According to DFT (PBEsol), YBiO<sub>2</sub>Se [No. 63] (+1.2% (100) biaxial strain) has a cell volume per atom of 17.9 Å3/atom. At the DFT (PBEsol) level, Co<sub>2</sub>PdPtNi<sub>8</sub> [No. 12] shows a cell volume per atom of 11.2 Å3/atom. At the DFT (PBEsol) level, Sr<sub>3</sub>Zn<sub>6</sub>Al<sub>3</sub>PbGe<sub>2</sub> [No. 42] shows a cell volume per atom of 20.9 Å3/atom. According to DFT (r2SCAN), In<sub>2</sub>B<sub>2</sub>PAsSb<sub>2</sub> [No. 38] has a cell volume per atom of 22.5 Å3/atom. According to hybrid DFT (HSE06), CsSr<sub>2</sub>BiO<sub>5</sub> [No. 71] has a cell volume per atom of 17.6 Å3/atom. According to PET-OMat-S (machine-learned potential), Sr<sub>2</sub>Rh<sub>2</sub>GeSi [No. 99] (-2% (001) biaxial strain) has a cell volume per atom of 24.5 Å3/atom. According to DFT (r2SCAN), La<sub>2</sub>Ru<sub>2</sub>CPb<sub>2</sub> [No. 12] (2 GPa) has a cell volume per atom of 22.6 Å3/atom. According to DFT (r2SCAN), Zn<sub>2</sub>Pd<sub>3</sub>Pt<sub>3</sub> [No. 47] has a cell volume per atom of 14.7 Å3/atom. At the rev-vdW-DF2 level, Mo<sub>3</sub>WTe<sub>8</sub> [No. 44] shows a cell volume per atom of 25.4 Å3/atom. At the hybrid DFT (HSE06) level, Cs2CuAuCl2Br4 [I4/mmm] (-3% uniaxial strain along [100]) shows a cell volume per atom of 33.4 Å3/atom. At the SevenNet-l3i5 (machine-learned potential) level, InAl2GaSb3As [Pm] (+2% biaxial strain in the (001) plane) shows a cell volume per atom of 30.7 Å3/atom. At the HSEsol level, SnSi8C [R3m] (-0.8% uniaxial strain along [11-20]) shows a cell volume per atom of 18.9 Å3/atom. At the PET-OMat-S (machine-learned potential) level, NbO<sub>2</sub> [No. 14] shows a cell volume per atom of 12.3 Å3/atom. As measured, NbO2 (I41/a) has a volume of 11.69 Å³/atom (diffraction). According to SOGGA11, V<sub>3</sub>GeN<sub>2</sub> [No. 194] has a cell volume per atom of 11.0 Å3/atom. At the hybrid DFT (HSE06) level, rock-salt InAs [Fm-3m] (at 2 GPa) shows a cell volume per atom of 22.2 Å3/atom. When InAs (F-43m) at ambient pressure is measured, the volume is 27.79 Å³/atom (diffraction). At the DFT (r2SCAN) level, CoAl<sub>2</sub> [No. 225] shows a cell volume per atom of 14.7 Å3/atom. At the LAK level, In<sub>2</sub>B<sub>3</sub>N<sub>5</sub> [No. 119] shows a cell volume per atom of 9.3 Å3/atom. According to PET-MAD-S 1.6 (machine-learned potential), TaNb<sub>2</sub>VN<sub>4</sub> [No. 25] has a cell volume per atom of 10.3 Å3/atom. At the LAK level, AgCuBi2O2Se2 [P-4m2] shows a cell volume per atom of 19.5 Å3/atom. At the DFT (PBEsol) level, Ca<sub>2</sub>LiIn<sub>3</sub>Al<sub>4</sub> [No. 115] shows a cell volume per atom of 22.7 Å3/atom. At the PBEsol+D3 level, GeCl<sub>2</sub>Br<sub>2</sub> [No. 15] (1.5 GPa) shows a cell volume per atom of 25.9 Å3/atom. According to CHGNet 0.3.0 (machine-learned potential), Cs₂RuF₆ [P3̄m1, trigonal] has a cell volume per atom of 19.5 Å3/atom. At the DFT (r2SCAN) level, Pb<sub>2</sub>CdSnS<sub>4</sub> [No. 99] (+1% (001) biaxial strain) shows a cell volume per atom of 25.3 Å3/atom. According to DFT (r2SCAN), TiZnAl [No. 194] has a cell volume per atom of 15.3 Å3/atom.